Calculated properties

Ca2HfTiN4 (P2/m)
functional: r²SCAN
remark: has imaginary modes; without LO-TO splitting
highest phonon wavenumber at q = 0 (without LO–TO splitting): 674 cm⁻¹

tetragonal GeMoO4 (I4_1md, No. 109)
functional: r2SCAN+U
remark: without LO-TO splitting
highest phonon wavenumber at q = 0 (without LO–TO splitting): 801 cm⁻¹

monoclinic AlSe (C2/m, No. 12)
functional: r2SCAN+rVV10
remark: without LO-TO splitting
highest phonon wavenumber at q = 0 (without LO–TO splitting): 474 cm⁻¹

orthorhombic Ba3VS5 (Pnma, No. 62)
functional: r2SCAN+rVV10
remark: without LO-TO splitting
highest phonon wavenumber at q = 0 (without LO–TO splitting): 493 cm⁻¹

monoclinic CaCoF5 (C2/c, No. 15)
functional: r2SCAN+U
remark: without LO-TO splitting
highest phonon wavenumber at q = 0 (without LO–TO splitting): 602 cm⁻¹

Ca(PF6)F (P-1)
functional: r²SCAN
remark: without LO-TO splitting
highest phonon wavenumber at q = 0 (without LO–TO splitting): 916 cm⁻¹

trigonal GaNbF6 (P312, No. 149)
functional: r²SCAN
remark: has imaginary modes; without LO-TO splitting
highest phonon wavenumber at q = 0 (without LO–TO splitting): 660 cm⁻¹

orthorhombic SrCaTi2O6 (Pmc2_1, No. 26)
functional: r²SCAN
remark: without LO-TO splitting
highest phonon wavenumber at q = 0 (without LO–TO splitting): 828 cm⁻¹

trigonal Ga2Al4O9 (P-3c1, No. 165)
functional: r²SCAN
remark: without LO-TO splitting
highest phonon wavenumber at q = 0 (without LO–TO splitting): 819 cm⁻¹

orthorhombic Nb2SbO7F (Cmmm, No. 65)
functional: r²SCAN
remark: has imaginary modes; without LO-TO splitting
highest phonon wavenumber at q = 0 (without LO–TO splitting): 860 cm⁻¹

Ag3TiF8 (C222)
functional: r²SCAN
remark: has imaginary modes; without LO-TO splitting
highest phonon wavenumber at q = 0 (without LO–TO splitting): 598 cm⁻¹

tetragonal Ca3Ta2O8 (I4_1/a, No. 88)
functional: r²SCAN
remark: without LO-TO splitting
highest phonon wavenumber at q = 0 (without LO–TO splitting): 840 cm⁻¹

Fe3Ni4 (Immm)
functional: r²SCAN
remark: without LO-TO splitting
highest phonon wavenumber at q = 0 (without LO–TO splitting): 291 cm⁻¹

MgMoF5 (C2/c)
functional: r2SCAN+U
remark: has imaginary modes; without LO-TO splitting
highest phonon wavenumber at q = 0 (without LO–TO splitting): 639 cm⁻¹

orthorhombic TiOBr (Pmmn, No. 59)
functional: r2SCAN+U+rVV10
remark: without LO-TO splitting
highest phonon wavenumber at q = 0 (without LO–TO splitting): 578 cm⁻¹
measured: highest zone-centre phonon = 598 cm⁻¹ (single crystal, 100 K, polarized Raman scattering)

trigonal Gd2O2Se (P-3m1, No. 164)
functional: r²SCAN
remark: without LO-TO splitting
highest phonon wavenumber at q = 0 (without LO–TO splitting): 440 cm⁻¹